{"formula": "coloradoite (mercuric telluride)", "case": "6 GPa", "xc": "DFT (PBEsol)", "remark": "without LO-TO splitting", "highest-frequency Γ mode without LO–TO splitting [1/cm]": 138, "measured": "HgTe (zinc blende, F-43m): highest zone-centre phonon = 116 cm⁻¹ (film, 1.5 K, resonant Raman scattering)"}
{"formula": "Fr4Ag3AuS4", "sg": "C2/m", "xc": "r2SCAN meta-GGA", "harmonic mean of the directional hole effective masses [m₀]": 1.111, "highest phonon frequency at q = 0 for the cell used in the calculation [1/cm]": 323.8, "ΔH_mix relative to FrAgS (Cmcm) and FrAuS (Cmcm) [meV per atom]": -0.954}